[HSE12s] orthorhombic strontium stannate (Pnma), (001) slab, 11.4 Å thick: ionization potential = 7.3 eV [expt.: SrSnO3 (Pnma): ionisation energy = 7.923 eV (film, 11 nm, in situ UPS)]
[r²SCAN] BaPd₆Si₄ (P-6m2), neutral silicon vacancy defect (9-fold site), relative to the pure elements, supercell of 33 atoms: defect formation energy = 1.8 eV
[r2SCAN+SOC] Ca2PdNi3As4 (P-4m2), Au substituting for Pd, 1 in 4: density of states within about 0.4 eV of the Fermi level = 0.509 states/eV per atom
[PBEsol+DMFT] Co₃Pd (I4/mmm): largest lasting moment of a d shell in the paramagnet = 1.406 μB, largest instantaneous moment of a d shell = 1.811 μB, mass enhancement of the quasiparticles = 4.399
[PET-OMat-S (machine-learned potential)] ordered Hf₀.₂₅Zr₀.₅Ti₀.₂₅Si₂ (Amm2), niobium on the zirconium site, substitution level 1/8: substitution energy = 0.7 eV
[GW (G0W0 from r2SCAN)] beta-MgMoO4 (C2/m), Mn substituting for Mo (site 2 of 2), 1 in 4: theoretical gap between filled and empty levels = 2.469 eV
[GGA-PBEsol] ScTiP (P4/nmm), (101) slab, 13.1 Å thick: surface energy = 2.3 J/m²
[HSE] Mg₂NiAg (P4/mmm), (110) slab, 19.5 Å thick: work function = 3.9 eV
[TPSSh] ordered ZnS₀.₅Se₀.₅ (Cm), neutral selenium vacancy defect (site 1 of 4), simulation box of 32 atoms: theoretical widest gap near the Fermi level = 2.346 eV, theoretical gap between filled and empty levels = 2.346 eV
[SevenNet-l3i5 (machine-learned potential)] MgCo4Ge6 (I-42m), (001) surface, 12.9 Å film: surface energy = 0.9 J/m²
[r²SCAN] La₂Ir₄AlSn₃ (P-4m2), cadmium on the aluminum site, substitution level 1/4: substitution energy = 1.2 eV
[r²SCAN] Rb₂AcOsO₆ (Fm-3m): volume = 17 Å³ per atom
[PBEsol+DMFT] Co₃Ni₂ (R-3m): largest lasting moment of a d shell in the paramagnet = 0.756 μB, largest instantaneous moment of a d shell = 1.615 μB, mass enhancement of the quasiparticles = 2.107
[GGA-PBEsol] ordered Mg₀.₅Cd₀.₂₅Hg₀.₂₅Te (I-4), iodine on the tellurium site, substitution level 1/16: lattice constant a = 6.534 Å, lattice constant c = 12.90 Å, mean distance from the doped site to its 4 nearest neighbours = 3.065 Å, change in volume per atom = 1.655 %
[MVS] Y₃Sn₇ (Cmmm), (100) slab, 8.7 Å thick: work function = 4.0 eV
[SCAN+rVV10] Zr₂IrPtSi₂ (Pmn2₁), (100) slab, 5.8 Å thick: density of states within about 0.2 eV of the Fermi level = 0.785 states/eV per atom
[WC] MoCo₃Ge₄ (R3): density of states within about 0.4 eV of the Fermi level = 0.869 states/eV per atom, spin polarisation near the Fermi level = -12.76 %, largest spin moment on one atom = 0.324 μB
[GGA-PBEsol] Y₃Ag₂Al₇ (R-3m): energy of formation = -0.5 eV per atom
[HSE] CsCuS (Cmcm), (100) slab, 10.5 Å thick: mean distance to the nearest neighbour = 2.554 Å, distance between the film's outermost nuclei = 8.436 Å, shortest distance between two atoms = 2.152 Å
[r²SCAN] BaNiSi (P4/nmm), (100) slab, 10.0 Å thick: density of states within about 0.2 eV of the Fermi level = 0.764 states/eV per atom
[r2SCAN+D3(BJ)] Nb3TeI7 (P3m1): theoretical smallest direct gap = 0.631 eV
[HISS+SOC] In₃BiSe (P2₁/m), (001) slab, 9.6 Å thick: theoretical band gap = 0.0 eV
[HSE] BaNb7O9 (P4/mmm), V substituting for Nb (site 3 of 3), 1 in 14: substitution energy = 0.2 eV
[HSE03] Ga2AlN2As (Imm2), (100) surface, 3.4 Å film: theoretical band gap = 0.8 eV
[BLYP] Mg4Bi3 (I-43d), Ag substituting for Mg, 6.25% Ag: density of states within about 0.4 eV of the Fermi level = 0.313 states/eV per atom
[HSE] Na2AgCl3 (Immm), (100) surface, 7.9 Å film: electron affinity = 2.8 eV
[r2SCAN+D3(BJ)] HfSnPtSe₆ (Cm), neutral interstitial hydrogen, relative to the pure elements, supercell of 27 atoms: defect formation energy = 1.0 eV
[DFT-LDA] YPdAu₄ (R3m), platinum on the palladium site, 25% Pt-doped: density of states within about 0.4 eV of the Fermi level = 0.420 states/eV per atom
[SevenNet-l3i5 (machine-learned potential)] AuTlSb (Pna2₁), neutral antisite thallium on the antimony sublattice (site 2 of 2), relative to the pure elements, supercell of 24 atoms: defect formation energy = 0.4 eV
[PET-MAD-S 1.6+D3(BJ) (machine-learned potential)] SrHN (I4mm): elastic constant C44 = 17.26 GPa, Poisson's ratio (Hill average) = 0.259
[GGA-PBEsol] Sc₄GeTe₄ (C2/m), (110) slab, 3.8 Å thick: ionization potential = 4.6 eV
[GGA-PBEsol] Y₃Au₂Zn (P4/mmm), (110) slab, 5.0 Å thick: theoretical band gap = 0.0 eV